Simulation summary

MnFeNi6 (space group P4/mmm), +1% biaxial strain in the (100) plane by GGA-PBEsol => lattice constant c 7.073 angstrom, calculated density 8.890 g cm⁻³, mean nearest-neighbour distance 2.459 angstrom, shortest center-to-vertex distance in the Fe coordination polyhedron 2.453 angstrom, maximum first-shell bond length around iron 2.481 angstrom, relative change in the (100) interplanar spacing -1.130 %
HfTiNb2O8 (space group C222) by MACE-MPA-0 (machine-learned potential) => V/N 13.1 Å^3/atom
platinum manganese oxide (PtMnO2) (space group P4/mmm) by GGA-PBE => N(E) within ~0.4 eV of E_F 0.381 states/eV per atom, largest on-site spin moment 4.419 Bohr magnetons
tetradymite-type Sb2SeTe2 (space group R-3m), +1.5% uniaxial strain along [11-20] by PBE+D3(BJ) (remark: without LO-TO splitting) => highest Γ-point phonon frequency 177 cm^-1; vs experiment: unstrained Sb2SeTe2 (rhombohedral tetradymite-type, R-3m): highest zone-centre phonon = 168 cm⁻¹ (300 K, polarised micro-Raman)
HfZrNbSe6, sheet, +1.5% biaxial strain in its plane by WC (remark: doubtful) => N(E) within ~0.2 eV of E_F 0.555 states/eV per atom
holmium manganese silicide (HoMnSi) (space group Pnma) by GGA-PBE => ΔE_f -0.54 eV per atom
SnPbSeTe (space group P4/mmm), +1.5% axial strain in the [001] direction by DFT-LDA => V/N 29.3 Å^3/atom
beta-AuMn by GGA-PBE (remark: not the ground state) => incompressibility 114 GPa